Calculations on Hg2Cd2Mg2TeS5 in C2 (under uniaxial strain of +3% in the [010] direction) with HISS (remark: without LO-TO splitting) yield a top zone-centre optical mode of 349 cm⁻¹.
Calculations on CaRbCsH4 in I4mm with r2SCAN yield a calculated Eg (direct) of 3.563 eV.
Experiment gives Ca3GeO (Pm-3m) a volume of 21.14 Å³/atom (diffraction). With PBEsol, we obtain for cubic antiperovskite Ca3GeO in Pm-3m an atomic volume of 20.5 Å3/atom.
Experimentally, InN (F-43m) has a highest zone-centre phonon of 457 cm⁻¹ (film, Raman scattering). With LDA, we obtain for B1 indium(III) nitride (under uniaxial strain of -0.5% in the [111] direction) (remark: without LO-TO splitting) a top zone-centre optical mode of 292 cm⁻¹.
With r2SCAN, we obtain for Cu5Mo in Cmmm an atomic volume of 12.3 Å3/atom.
With HSE06+D3, we obtain for Ga3InTe3S in P3m1 (-2% isotropic strain within the (0001) plane) (remark: without LO-TO splitting) a top zone-centre optical mode of 297 cm⁻¹.
With PBEsol, we obtain for BeMgSe2 in P-4m2 (remark: doubtful: the cell and its end members may not have kept one structure) an excess enthalpy over a mechanical mixture of F-43m MgSe and F-43m BeSe of 71.24 meV atom⁻¹.
Calculations on NiPd2In3 in P-3m1 with r2SCAN (remark: without LO-TO splitting) yield a top zone-centre optical mode of 165 cm⁻¹.
With r2SCAN, we obtain for InGaAsSb in P3m1 (remark: without LO-TO splitting) a top zone-centre optical mode of 254 cm⁻¹.
As measured, Li2O (Fm-3m) has a highest zone-centre phonon of 520 cm⁻¹ (antifluorite, powder, Raman spectroscopy). Calculations on antifluorite lithia with PBEsol (remark: without LO-TO splitting) yield a top zone-centre optical mode of 535 cm⁻¹.
Calculations on PbAlO3 in P-31m (under uniaxial strain of -1% in the [11-20] direction) with HSE12 yield a calculated Eg (direct) of 1.861 eV.
Calculations on K3LuBr6 in C2/m (on the lattice of K3LaBr6) with r2SCAN yield an avg. NN distance rNN of 2.952 Å and a ⟨d⟩ from the Lu site to its 6 NNs of 2.770 Å.